Calculated properties

Formula	Space group	System	Theory	Remark	Volume [Å³/atom]	measured
ordered In0.6Al0.4P0.6As0.4	R3m	-	GFN1-xTB (tight binding)	-	24.5	-
zinc monoselenide	P63mc	initialized in form 1 of P63mc	GGA-PBEsol	-	22.4	ZnSe (F-43m): volume = 22.76 Å³/atom (diffraction)
Al5Fe4Ir	P4/mmm	-	PET-OMat-S (machine-learned potential)	-	12.3	-
K4P2Pd	R-3m	-	GGA-PBEsol	-	33.0	-
BiCsHIn	P3m1	(0001) in-plane biaxial strain of +1%	BLYP	-	38.5	-
Ba4SO3	P-43m	-	MS-B86bl	-	29.9	-
MoTe4V2	C2/m	-	GGA-PBEsol	doubtful	22.5	-
MnPd6V	P4/mmm	-	MACE-MPA-0 (machine-learned potential)	-	15.1	-
Pt5Cu7	Cmmm	-	HSE	-	13.5	-
Nb3Si2	P4/mbm	-1% biaxial strain in the (110) plane	PET-OMat-S (machine-learned potential)	-	15.9	-
TaTiSi2	R-3m	-	PET-MAD-S 1.6 (machine-learned potential)	-	16.5	-
1T-titanium(IV) selenide	-	-	r2SCAN+rVV10	-	22.1	volume = 21.80 Å³/atom (diffraction)
Mo2S3	P21/m	-	PET-OMat-S (machine-learned potential)	-	16.7	volume = 16.48 Å³/atom (diffraction)
AuCu2InSe4Ti	P-42m	-	GGA-PBEsol	-	24.1	-
carbon dioxide	P42/mnm	at 4 GPa	optB88-vdW	-	11.3	CO2 (Pa-3) at ambient pressure: volume = 14.82 Å³/atom (150 K, diffraction)
ordered In0.5Al0.5Sb0.5As0.5	Pmm2	-	DFT-LDA	-	28.0	-
ordered Mg0.25Cd0.75O	Pmmm	(001) in-plane biaxial strain of +1.5%	PET-OMat-S (machine-learned potential)	-	13.0	-
MoSnSSe3	Cm	-	rev-vdW-DF2	-	23.6	-
TiPt2S2Se4	P3m1	at 1 GPa	rVV10	-	20.8	-
Cr2TaMoC4	Pmm2	-0.75% uniaxial strain along [010]	r²SCAN	-	9.6	-
InGa3S4	R3m	-	rev-vdW-DF2	-	23.0	-
Co3Ni2	P4/mmm	(110) in-plane biaxial strain of +1.5%	GGA-PBEsol	-	10.5	-
PbWSSe3	Pm	-	rVV10	-	25.8	-
indium(II) selenide	I4/mmm	(001) in-plane biaxial strain of -0.5%	r²SCAN	-	24.9	-